DFT results

compound & space group & system & measured & functional & remark & result \\
\hline
monoclinic FeMn3TiSc & C2/m & - & - & DFT (r2SCAN) & - & crystal density 5.88 g/cm³; formation energy ΔEcp relative to the most competing phases 78 meV atom⁻¹; E_coh 3.92 eV atom⁻¹; density of states at the Fermi energy 0.71 per eV per atom \\
pyrochlore scandium disilicate & Fd-3m & - & Sc2Si2O7 (C2/m): volume 11.47 Å³/atom (diffraction) & DFT (r2SCAN) & - & cell volume per atom 9 Å^3/atom \\
monoclinic PbMgCd4O8H6F4 & Pm & - & - & hybrid DFT (HSE06) & - & theoretical lowest direct bandgap 2.31 eV; theoretical electronic band gap Eg with SOC included 2.33 eV \\
triclinic Cu9Ge & P-1 & - & - & DFT (r2SCAN) & - & crystal density 9.09 g/cm³; formation energy ΔEcp relative to the most competing phases 3 meV atom⁻¹; E_coh 3.89 eV atom⁻¹; density of states at the Fermi energy 0.28 per eV per atom \\
tetragonal CuMnLaGe2 (116) surface & I-4m2 & - & - & DFT (r2SCAN) & - & vacuum work function 3.6 eV \\
monoclinic Cr4Nb2C3 & P21/m & - & - & DFT (r2SCAN) & - & cell volume per atom 12 Å^3/atom \\
tetragonal NaBO2 (sodium metaborate) & I-42d & - & - & r2SCANh & - & magnetic moment per atom 0.0 μB per atom \\
SrMn3Sb2O9 & P63/mcm & - & - & r2SCAN+U & - & formation energy -1.9 eV atom⁻¹ \\
orthorhombic Al3SbAs2 & Imm2 & - & - & r2SCAN+rVV10 & - & incompressibility 70 GPa \\
Y2TiSnO6 & P21/m & - & - & r2SCAN+rVV10 & - & crystal density 5.24 g/cm³; formation energy ΔEcp relative to the most competing phases 35 meV atom⁻¹; E_coh 6.73 eV atom⁻¹ \\
tetragonal FeSc (112) surface & I4/mcm & - & - & DFT (PBEsol) & - & surface energy σ 1.6 J/m2 \\
tetragonal Al2Cr5Si & I4/mcm & double counting: fixed, bands: pbesol, kelvin: 600 & - & PBEsol+DMFT at 600 K with a fixed double counting, paramagnetic & - & DMFT gap in the paramagnetic phase 0.0 eV; correlation-induced mass enhancement calculated with DMFT 3.63; DMFT-calculated electronic heat capacity coefficient per f.u. 96.3 mJ/(mol K²); maximum single-axis long-lived local moment of the paramagnetic phase from DMFT 1.90 μ_B; largest instantaneous local magnetic moment along one axis from DMFT 2.79 μ_B \\
orthorhombic Sr5P2O2 & Pnma & - & - & DFT (r2SCAN) & - & formation energy -2.0 eV atom⁻¹ \\
triclinic VAlFe2O6 & P1 & - & - & r2SCAN+U & - & cell volume per atom 10 Å^3/atom \\
rhombohedral Ni4ZnO8 & R-3m & - & - & r2SCAN+U & - & crystal density 5.20 g/cm³; formation energy ΔEcp relative to the most competing phases 89 meV atom⁻¹ \\
trigonal Sc2B & P-3m1 & - & - & DFT (r2SCAN) & - & theoretical band gap 0.0 eV \\
hexagonal MgCN2 (magnesium cyanamide) & P63/mmc & - & - & r2SCAN+rVV10 & - & crystal density 2.48 g/cm³; formation energy ΔEcp relative to the most competing phases -323 meV atom⁻¹; E_coh 5.57 eV atom⁻¹ \\
LuTaOs4Sn2 & P4/mmm & (103) surface & - & DFT (r2SCAN) & - & surface energy σ 2.3 J/m2 \\
SrRu2S5 & Pmn21 & - & - & DFT (r2SCAN) & - & formation energy -1.0 eV atom⁻¹ \\
orthorhombic Ni2Y (011) surface & Cmcm & nonmagnetic calculation & - & DFT (r2SCAN) & - & surface energy σ 1.4 J/m2 \\
orthorhombic MnSrO2 & Pca21 & - & - & DFT (r2SCAN) & - & formation energy -2.4 eV atom⁻¹ \\
FeTi5O12 & F222 & start: HSE06 & - & spin-polarised G0W0 from HSE06 (with r2SCAN+U's spin-orbit coupling added) & - & SOC-corrected G₀W₀ bandgap (HSE06 starting point) 2.23 eV; conduction band edge spin splitting (HSE06+G0W0 with SOC) 0.00 eV; E(lowest empty d) − E_CBM (G₀W₀/HSE06 + SOC) 0.00 eV \\
rhombohedral Pt3RhPr2 & R-3m & - & - & DFT (r2SCAN) & 4f moments left out & magnetic moment per atom 0.0 μB per atom \\
Nb2VGa & P42/mmc & - & - & DFT (r2SCAN) & - & max. atomic moment 1.59 μ_B; saturation magnetisation μ_0M_s 0.00 T; magnitude of the spin polarization at the Fermi level 0.00 %; min(E_non-FM) − EFM -43 meV per magnetic atom \\
cubic SnCu4Mg (110) surface & F-43m & - & - & DFT (r2SCAN) & - & surface energy σ 1.4 J/m2 \\
tetragonal Pb4Pd4CoZr4 & P-42m & - & - & DFT (r2SCAN) & - & cell volume per atom 21 Å^3/atom \\
hexagonal AlIn2FeO6 & P-6m2 & - & - & hybrid DFT (HSE06) & - & formation energy -2.0 eV atom⁻¹ \\
PoTeSe & Pmn21 & - & - & rev-vdW-DF2 & - & crystal density 6.55 g/cm³; formation energy ΔEcp relative to the most competing phases 65 meV atom⁻¹ \\
K4MnGa3O8(OH)4 & P-4 & - & - & DFT (r2SCAN) & - & magnetic moment per atom 0.0 μB per atom \\
trigonal InZnGeN3 & P3m1 & - & - & DFT (r2SCAN) & - & theoretical band gap 0.0 eV \\
GaAlS3 & Cc & (201) surface & - & DFT (r2SCAN) & - & surface energy σ 0.4 J/m2 \\
hexagonal Ni3Co4B3 & P63mc & - & - & DFT (r2SCAN) & - & incompressibility 234 GPa \\